Ca-In-Zn compound CaIn$_{2}$Zn$_{3}$ in P4/mmm; HSE06 hybrid DFT; volume: 22 Å³/atom
Cs$_{3}$TaSeTe$_{3}$ in R3m; PET-OMat-S (machine-learned potential); lowest optical phonon at the zone centre (negative if imaginary): 24.13 cm⁻¹
zinc cadmium selenide ZnCd$_{5}$Se$_{6}$ in C2; DFT-LDA; density of states within about 0.4 eV of the Fermi level: 0.070 states/eV per atom
argutite (germanium dioxide), +1% uniaxial strain parallel to [001]; SG4; volume: 9 Å³/atom; vs observed: unstrained GeO2 (P42/mnm): volume = 9.21 Å³/atom (diffraction)
copper indium aluminum selenide Cu$_{2}$InAlSe$_{4}$ in I$\bar{4}$, -0.75% equibiaxial strain in (001); HSE06 hybrid DFT (remark: without LO-TO splitting); top optical phonon: 350 cm-1
Ti-Rh-Zn compound TiRh$_{2}$Zn in Fm$\bar{3}$m; HSEsol+SOC; density of states within about 0.2 eV of the Fermi level: 0.089 states/eV per atom
Sr$_{3}$Sc$_{2}$O$_{5}$Te in P4/mmm; r²SCAN+D3(BJ)-ATM; energy of formation: -3.3 eV/atom
bismuth copper oxysulfide in P4/nmm; HSE06 hybrid DFT; volume: 16 Å³/atom
Pd-Bi compound PdBi$_{2}$ in Pa$\bar{3}$; DFT (PBEsol); volume: 25 Å³/atom; vs observed: PdBi2 (I4/mmm): volume = 24.46 Å³/atom (diffraction)
ordered Zr$_{0.5}$Ti$_{1.5}$Ge in I4mm; HSE06 hybrid DFT (remark: doubtful: it includes the strain energy of another functional's geometry); energy of formation: -0.7 eV/atom
K-Sr-Mg compound KSrMg$_{4}$ in F$\bar{4}$3m; r2SCAN meta-GGA; Drude plasma energy (mean over directions): 4.181 eV; resistivity times mean free path, ρλ (mean over directions): 16.89 10⁻¹⁶ Ω m²
ScMnCo4 in F-43m; HSE12s; computed band gap: 0.0 eV
ε-indium monoselenide, ε = -3% along [0001], all other strain components zero; M06-HF; computed smallest direct gap: 5.694 eV; vs observed: unstrained InSe (P-6m2): band gap = 1.31 eV (4 K, near-band-edge photoluminescence peak)
L12 MnNi$_{3}$ in Pm$\bar{3}$m, +1% uniaxial strain parallel to [110]; DFT (PBEsol); net moment: 1.1 μB/atom; vs observed: unstrained MnNi3 (Cu3Au type (L1_2), Pm-3m): saturation moment per atom = 1.02 μB
Co-Ni compound Co$_{5}$Ni in P4/mmm; r2SCAN meta-GGA; volume: 11 Å³/atom
B2 rhodium aluminide in Pm$\bar{3}$m; r2SCAN meta-GGA; volume: 13 Å³/atom
Fe-Pd compound Fe$_{4}$Pd$_{5}$ in I4/mmm; mBEEF; net moment: 1.6 μB/atom
Zr-V-In compound Zr$_{2}$VIn$_{3}$ in R$\bar{3}$m, at the lattice parameters of Zr$_{2}$VAl$_{3}$; HSE06 hybrid DFT (remark: without LO-TO splitting); top optical phonon: 418 cm-1
wurtzite-stannite Cu$_{2}$CdSiS$_{4}$, -1.5% uniaxial strain parallel to [010]; SevenNet-0 (machine-learned potential); energy relative to the unstrained cell: 0.809 meV/atom; uniaxial stress, positive in tension: -0.885 GPa
Mg-Ca compound Mg$_{3}$Ca in Pm$\bar{3}$m; HSEsol; lowest optical phonon at the zone centre (negative if imaginary): 140.6 cm⁻¹
Ba$_{4}$Zn$_{2}$BiAsSb$_{2}$ in Pm; HSE06 hybrid DFT; mean electron mass: 0.45 m_e
Ag$_{2}$HgPbSe$_{2}$Te$_{2}$ in Fmm2; DFT (PBEsol); elastic Debye temperature: 130.7 K
calcium mercury oxide Ca$_{2}$HgO$_{3}$ in R$\bar{3}$m; MACE-MPA-0 (machine-learned potential); volume: 16 Å³/atom
cadmium mercury beryllium telluride CdHg$_{2}$BeTe$_{4}$ in I$\bar{4}$; DFT (PBEsol); computed band gap: 0.4 eV